W2MoReSe8 (#156), -2.25% equibiaxial strain in (10-10)
functional: PBE+D3(BJ)
unit-cell parameter c: 24.81 Å
mass density: 9.413 g/cm³
average nearest-neighbour interatomic distance: 2.515 Å
shortest center-to-vertex distance in the Re coordination polyhedron: 2.512 Å
maximum distance from Re to its first-shell neighbors: 2.531 Å
ε_zz (z normal to the (10-10) plane): 0.650 %

Ca2AlTaO6 (#87), -3% strain applied along the [100] axis
functional: LDA
unit-cell parameter c: 7.728 Å
mass density: 6.008 g/cm³
average nearest-neighbour interatomic distance: 1.978 Å
shortest center-to-vertex distance in the Al coordination polyhedron: 1.852 Å
maximum distance from Al to its first-shell neighbors: 1.893 Å
mean lateral strain ε_lat: 0.772 %

AuInO2 (P63/mmc), -1.2% uniaxial strain along [11-20]
functional: PBEsol
unit-cell parameter c: 12.37 Å
mass density: 9.785 g/cm³
average nearest-neighbour interatomic distance: 2.071 Å
shortest center-to-vertex distance in the O coordination polyhedron: 2.037 Å
maximum distance from O to its first-shell neighbors: 2.187 Å
mean lateral strain ε_lat: 0.333 %

Fe2CoPd5 (#123), +0.75% equibiaxial strain in (100)
functional: PBEsol
unit-cell parameter c: 3.783 Å
mass density: 10.74 g/cm³
average nearest-neighbour interatomic distance: 2.642 Å
shortest center-to-vertex distance in the Co coordination polyhedron: 2.656 Å
maximum distance from Co to its first-shell neighbors: 2.698 Å
ε_zz (z normal to the (100) plane): -0.561 %

TaMoS4 (#164), -0.8% equibiaxial strain in (10-10)
functional: PBE+D3(BJ)
unit-cell parameter c: 23.82 Å
mass density: 6.295 g/cm³
average nearest-neighbour interatomic distance: 2.427 Å
shortest center-to-vertex distance in the Mo coordination polyhedron: 2.409 Å
maximum distance from Mo to its first-shell neighbors: 2.419 Å
ε_zz (z normal to the (10-10) plane): 0.272 %

ThRh2Si2 (#139), +2.4% equibiaxial strain in (100)
functional: r2SCAN
unit-cell parameter c: 10.36 Å
mass density: 9.373 g/cm³
average nearest-neighbour interatomic distance: 2.561 Å
shortest center-to-vertex distance in the Si coordination polyhedron: 2.407 Å
maximum distance from Si to its first-shell neighbors: 2.555 Å
ε_zz (z normal to the (100) plane): -2.084 %

ordered PbSe0.2Te0.8 (#166), -1.5% strain applied along the [11-20] axis
functional: PBEsol
unit-cell parameter c: 55.53 Å
mass density: 8.385 g/cm³
average nearest-neighbour interatomic distance: 3.163 Å
shortest center-to-vertex distance in the Pb coordination polyhedron: 3.068 Å
maximum distance from Pb to its first-shell neighbors: 3.218 Å
mean lateral strain ε_lat: 0.493 %

LiAsF6 (#148), -0.8% equibiaxial strain in (0001)
functional: r2SCAN
unit-cell parameter c: 13.09 Å
average nearest-neighbour interatomic distance: 1.775 Å
shortest center-to-vertex distance in the As coordination polyhedron: 1.743 Å
maximum distance from As to its first-shell neighbors: 1.743 Å
ε_zz (z normal to the (0001) plane): 0.389 %
experiment: unstrained LiAsF6 (R-3): a = 5.016, c = 13.028 Å (powder XRD)

LaY2ScO6 (#146), +1% strain applied along the [11-20] axis
functional: PBE
unit-cell parameter c: 14.76 Å
mass density: 5.237 g/cm³
average nearest-neighbour interatomic distance: 2.192 Å
shortest center-to-vertex distance in the O coordination polyhedron: 2.111 Å
maximum distance from O to its first-shell neighbors: 2.628 Å
mean lateral strain ε_lat: -0.346 %

PbSnSe2 (#166), +2.4% strain applied along the [11-20] axis
functional: r2SCAN
unit-cell parameter c: 20.95 Å
mass density: 7.013 g/cm³
average nearest-neighbour interatomic distance: 3.030 Å
shortest center-to-vertex distance in the Sn coordination polyhedron: 3.014 Å
maximum distance from Sn to its first-shell neighbors: 3.037 Å
mean lateral strain ε_lat: -0.729 %

Th3Si2 (#127), +1% equibiaxial strain in (100)
functional: r2SCAN
unit-cell parameter c: 4.211 Å
mass density: 9.585 g/cm³
average nearest-neighbour interatomic distance: 2.880 Å
shortest center-to-vertex distance in the Th coordination polyhedron: 3.118 Å
maximum distance from Th to its first-shell neighbors: 3.588 Å
ε_zz (z normal to the (100) plane): -0.669 %
experiment: unstrained Th3Si2 (P4/mbm): a = 7.84, c = 4.152 Å (x-ray diffraction), density = 9.8 g/cm³ (X-ray)

NbP (I41md), -4.5% biaxial strain in the (100) plane
functional: PBE
unit-cell parameter c: 10.92 Å
mass density: 6.782 g/cm³
average nearest-neighbour interatomic distance: 2.495 Å
shortest center-to-vertex distance in the Nb coordination polyhedron: 2.473 Å
maximum distance from Nb to its first-shell neighbors: 2.523 Å
ε_zz (z normal to the (100) plane): 4.131 %
experiment: unstrained NbP (β, I41md): a = 3.34, c = 11.408 Å, density = 6.48 g/cm³

PbSnNb2O6 (P4/mmm), +2.4% biaxial strain in the (100) plane
functional: PBEsol
unit-cell parameter c: 8.243 Å
mass density: 7.464 g/cm³
average nearest-neighbour interatomic distance: 2.192 Å
shortest center-to-vertex distance in the Sn coordination polyhedron: 2.859 Å
maximum distance from Sn to its first-shell neighbors: 2.916 Å
ε_zz (z normal to the (100) plane): -1.437 %

BeCl2 (#164), -1.6% strain applied along the [1-100] axis
functional: PBE+D3(BJ)
remark: doubtful
unit-cell parameter c: 5.761 Å

PbGePBi (#160)
functional: PBE
remark: doubtful
unit-cell parameter c: 20.37 Å

β-MnO2 (#136), -1% equibiaxial strain in (100)
functional: PBEsol
unit-cell parameter c: 2.818 Å
mass density: 5.295 g/cm³
average nearest-neighbour interatomic distance: 1.869 Å
shortest center-to-vertex distance in the Mn coordination polyhedron: 1.869 Å
maximum distance from Mn to its first-shell neighbors: 1.885 Å
ε_zz (z normal to the (100) plane): 1.493 %
experiment: unstrained MnO2 (pyrolusite (β, rutile type), P42/mnm): a = 4.39, c = 2.87 Å; unstrained MnO2 (pyrolusite, P42/mnm): density = 5.026 g/cm³ (given as specific gravity)